HSE06 predicts that monoclinic sodium hexafluoroscandate has a calculated bandgap energy of 9.33 eV.
r2SCAN gives YBe₃As₃ (space group R-3, no. 148) a calculated bandgap energy of 0.49 eV.
HSE06 predicts that Tb₂Cl₅F (space group Pm, no. 6) (remark: 4f levels left out) has a calculated bandgap energy of 5.27 eV.
r2SCAN+U predicts that thallous dichromate (space group I4₁/a, no. 88) has a calculated bandgap energy of 0.00 eV.
r2SCAN gives LaMg₄Si₃ (space group P4/mmm, no. 123) a calculated bandgap energy of 0.00 eV.
r2SCANh predicts that spinel silver tungsten oxide has a calculated bandgap energy of 3.03 eV. Experiment gives Ag2WO4 (Fd-3m) a band gap of 3.21 eV (powder, diffuse reflectance).
r2SCAN predicts that KCo₂Sn₂ (space group I4/mmm, no. 139) (spin-restricted) has a calculated bandgap energy of 0.00 eV.
r2SCAN+rVV10 gives TlLaSe₂ (space group R-3m, no. 166) a calculated bandgap energy of 1.85 eV.
HSE06 predicts that Hf5Ge3O16 (space group P31) has a calculated bandgap energy of 5.66 eV.
r2SCAN gives RbTlCa₂F₆ (space group Fm-3m, no. 225) a calculated bandgap energy of 5.88 eV.
HSE06 gives Pd3Br2Cl4 (space group C2/m) a calculated bandgap energy of 2.08 eV.
HSEsol predicts that Rb2SiOSe2 (space group C2/m) has a calculated bandgap energy of 3.73 eV.
r2SCAN predicts that LiPd (space group P-6m2, no. 187) has a calculated bandgap energy of 0.00 eV.
r2SCAN predicts that Cs₂FeH₅ (space group Cm, no. 8) has a calculated bandgap energy of 1.01 eV.
HSE06 gives Be₂NH (space group Pna2₁, no. 33) a calculated bandgap energy of 4.79 eV.
HSE06 predicts that Na2CS3 (space group C2/c) has a calculated bandgap energy of 2.53 eV.